1. AlB2-type zirconium diboride: DFT (r2SCAN) DOS near E$_F$ (about ±0.2 eV) 0.100 states/eV per atom, direction-averaged Drude plasma frequency 4.557 eV, intraband plasma frequency ω$_p$ (E ∥ ab) 4.618 eV, intraband plasma energy for polarisation parallel to the c axis 4.431 eV, direction-averaged ρλ 22.73 10⁻¹⁶ Ω m², in-plane ρ$_0$ × λ (⊥ c) 22.15 10⁻¹⁶ Ω m²
2. TaRhAl$_2$ (P4/mmm, no. 123): RPBE DOS near E$_F$ (about ±0.2 eV) 0.536 states/eV per atom, average band velocity magnitude at E$_F$ 4.869 10⁵ m/s
3. NiTi$_2$ (P$\bar{3}$m1, no. 164): DFT (PBE) DOS near E$_F$ (about ±0.2 eV) 1.136 states/eV per atom, average band velocity magnitude at E$_F$ 2.966 10⁵ m/s
4. hcp Hf (P63/mmc), +6.75% shear strain between [1-100] and [11-20]: DFT (PBEsol) DOS near E$_F$ (about ±0.2 eV) 0.899 states/eV per atom, direction-averaged Drude plasma frequency 4.264 eV, direction-averaged ρλ 12.43 10⁻¹⁶ Ω m², total energy per atom referenced to zero strain 17.26 meV atom⁻¹, shearing stress (τ) 3.737 GPa
5. Nb (Im-3m), -1% uniaxial strain along [110]: DFT (LDA) DOS near E$_F$ (about ±0.2 eV) 1.536 states/eV per atom, average band velocity magnitude at E$_F$ 5.543 10⁵ m/s
6. B2 cobalt aluminide (Pm$\bar{3}$m, no. 221): DFT (r2SCAN) DOS near E$_F$ (about ±0.2 eV) 0.344 states/eV per atom, average band velocity magnitude at E$_F$ 2.960 10⁵ m/s, direction-averaged Drude plasma frequency 3.799 eV, direction-averaged ρλ 19.67 10⁻¹⁶ Ω m²
7. Hf$_2$Pd (I4/mmm, no. 139): DFT (PBEsol) DOS near E$_F$ (about ±0.2 eV) 0.599 states/eV per atom, average band velocity magnitude at E$_F$ 4.867 10⁵ m/s, direction-averaged Drude plasma frequency 4.721 eV, intraband plasma frequency ω$_p$ (E ∥ ab) 4.774 eV, intraband plasma energy for polarisation parallel to the c axis 4.613 eV, direction-averaged ρλ 12.18 10⁻¹⁶ Ω m²
8. cubic rhenium trioxide, at 5 GPa: DFT (PBEsol) DOS near E$_F$ (about ±0.2 eV) 0.211 states/eV per atom, average band velocity magnitude at E$_F$ 8.952 10⁵ m/s, Voigt–Reuss–Hill shear modulus 134.5 GPa, modulus of elasticity (Hill average) 348.2 GPa, C11 720.9 GPa, C12 62.79 GPa [observed: ReO3 (ReO3 type, Pm-3m) at ambient pressure: C11 570 GPa (single crystal, 303 K, free vibration resonance), C12 7 GPa (single crystal, 303 K, free vibration resonance); ReO3 (cubic, Pm-3m) at ambient pressure: shear modulus 125.76 GPa (293 K, Hill average from single-crystal elastic constants, resonance)]
9. Heusler ScPd$_2$Sn (Fm$\bar{3}$m, no. 225): vdW-DF2 DOS near E$_F$ (about ±0.2 eV) 0.593 states/eV per atom, average band velocity magnitude at E$_F$ 4.756 10⁵ m/s
10. Ti$_3$AlB (Pm$\bar{3}$m, no. 221): DFT (PBEsol) DOS near E$_F$ (about ±0.2 eV) 0.593 states/eV per atom, direction-averaged Drude plasma frequency 3.310 eV, direction-averaged ρλ 14.66 10⁻¹⁶ Ω m²
11. iridium: DFT (PBE) DOS near E$_F$ (about ±0.2 eV) 0.911 states/eV per atom, average band velocity magnitude at E$_F$ 7.913 10⁵ m/s, direction-averaged Drude plasma frequency 10.74 eV, direction-averaged ρλ 3.681 10⁻¹⁶ Ω m², Voigt–Reuss–Hill shear modulus 207.6 GPa, modulus of elasticity (Hill average) 517.4 GPa [observed: shear modulus 200 GPa, Young's modulus 538 GPa (293 K); Ir (Fm-3m): product of resistivity and mean free path 3.8 10⁻¹⁶ Ω m² (film, 295 K, by Fuchs' model, Fuchs-Sondheimer fit of resistivity against thickness)]
12. Ti$_2$CIn MAX phase: DFT (PBE) DOS near E$_F$ (about ±0.2 eV) 0.304 states/eV per atom
13. AuCu3-type ScPd$_3$: WC DOS near E$_F$ (about ±0.2 eV) 0.718 states/eV per atom, average band velocity magnitude at E$_F$ 3.552 10⁵ m/s
14. ordered Hf$_{0.5}$Ti$_{0.5}$N (R$\bar{3}$m, no. 166): DFT (PBEsol) DOS near E$_F$ (about ±0.2 eV) 0.386 states/eV per atom, average band velocity magnitude at E$_F$ 6.618 10⁵ m/s
15. titanium monoselenide (P$\bar{6}$m2, no. 187): DFT (PBEsol) (remark: doubtful) DOS near E$_F$ (about ±0.2 eV) 0.210 states/eV per atom
16. Pt2Si (I4/mmm), -0.5% biaxial strain in the (001) plane: DFT (PBE) DOS near E$_F$ (about ±0.2 eV) 0.241 states/eV per atom, average band velocity magnitude at E$_F$ 10.84 10⁵ m/s, total energy per atom referenced to zero strain 0.762 meV atom⁻¹, average in-plane stress (tensile positive) -1.653 GPa
17. half-Heusler MgAuSn (F$\bar{4}$3m, no. 216): WC DOS near E$_F$ (about ±0.2 eV) 0.340 states/eV per atom, average band velocity magnitude at E$_F$ 10.13 10⁵ m/s
18. rock-salt ScAs (Fm-3m), +2.4% biaxial strain in the (001) plane: DFT (PBEsol) DOS near E$_F$ (about ±0.2 eV) 0.139 states/eV per atom, direction-averaged Drude plasma frequency 2.942 eV, intraband plasma frequency ω$_p$ (E ∥ ab) 2.877 eV, intraband plasma energy for polarisation parallel to the c axis 3.068 eV, direction-averaged ρλ 40.78 10⁻¹⁶ Ω m², in-plane ρ$_0$ × λ (⊥ c) 42.38 10⁻¹⁶ Ω m²
19. anti-rutile dititanium nitride, +2.4% uniaxial strain along [110]: DFT (LDA) DOS near E$_F$ (about ±0.2 eV) 0.482 states/eV per atom, total energy per atom referenced to zero strain 7.848 meV atom⁻¹, σ (uniaxial, tension positive) 9.093 GPa
20. Li$_2$RhAl (F$\bar{4}$3m, no. 216): SCAN DOS near E$_F$ (about ±0.2 eV) 0.309 states/eV per atom, average band velocity magnitude at E$_F$ 8.282 10⁵ m/s
21. HfTaC$_2$ (P4/nmm, no. 129): DFT (PBEsol) DOS near E$_F$ (about ±0.2 eV) 0.261 states/eV per atom, Voigt–Reuss–Hill shear modulus 220.1 GPa, modulus of elasticity (Hill average) 528.9 GPa, C11 566.4 GPa, C12 203.7 GPa, C13 109.9 GPa [observed: HfTaC2 (alloy, Fm-3m): Young's modulus 559.3 GPa]
22. hexagonal palladium monotelluride: DFT (LDA) DOS near E$_F$ (about ±0.2 eV) 0.486 states/eV per atom, average band velocity magnitude at E$_F$ 5.945 10⁵ m/s
23. gray antimony (Sb), at 1.5 GPa: DFT (r2SCAN) (remark: doubtful) DOS near E$_F$ (about ±0.2 eV) 0.106 states/eV per atom
24. marcasite-type copper diselenide: DFT (r2SCAN) DOS near E$_F$ (about ±0.2 eV) 0.462 states/eV per atom
25. Hf$_2$TiSi$_3$ (P$\bar{3}$m1, no. 164): DFT (PBE) (remark: doubtful) DOS near E$_F$ (about ±0.2 eV) 0.221 states/eV per atom
26. hcp lanthanum: optB88-vdW (remark: doubtful) DOS near E$_F$ (about ±0.2 eV) 1.909 states/eV per atom
27. Cu3Au-type PdCu$_3$: WC DOS near E$_F$ (about ±0.2 eV) 0.381 states/eV per atom
28. TaWN (P3m1, no. 156): DFT (PBEsol) DOS near E$_F$ (about ±0.2 eV) 0.570 states/eV per atom, average band velocity magnitude at E$_F$ 6.357 10⁵ m/s, Voigt–Reuss–Hill shear modulus 102.0 GPa, modulus of elasticity (Hill average) 276.2 GPa, C11 444.5 GPa, C12 189.9 GPa
29. platinum: DFT (PBE) DOS near E$_F$ (about ±0.2 eV) 1.886 states/eV per atom, average band velocity magnitude at E$_F$ 4.046 10⁵ m/s, Voigt–Reuss–Hill shear modulus 55.07 GPa, modulus of elasticity (Hill average) 153.9 GPa, C11 309.1 GPa, C12 221.2 GPa [observed: shear modulus 63.12 GPa (298 K, quasi-isotropic), Young's modulus 169 GPa (fcc, 293 K, dynamic), C11 346 GPa (single crystal), C12 250.7 GPa (fcc, 298 K)]
30. MoAg (Pmma, no. 51): vdW-DF DOS near E$_F$ (about ±0.2 eV) 0.930 states/eV per atom, average band velocity magnitude at E$_F$ 3.501 10⁵ m/s
31. C15 ZrV2 (Fd-3m): PBE+rVV10L DOS near E$_F$ (about ±0.2 eV) 2.031 states/eV per atom
32. Ba$_2$RuTaO$_6$ (Fm$\bar{3}$m, no. 225): DFT (PBEsol) DOS near E$_F$ (about ±0.2 eV) 0.352 states/eV per atom, spin polarisation in the vicinity of the Fermi level -74.48 %, Voigt–Reuss–Hill shear modulus 96.23 GPa, modulus of elasticity (Hill average) 246.7 GPa, largest on-site spin moment 0.733 Bohr magnetons, Poisson's ratio (Hill) 0.282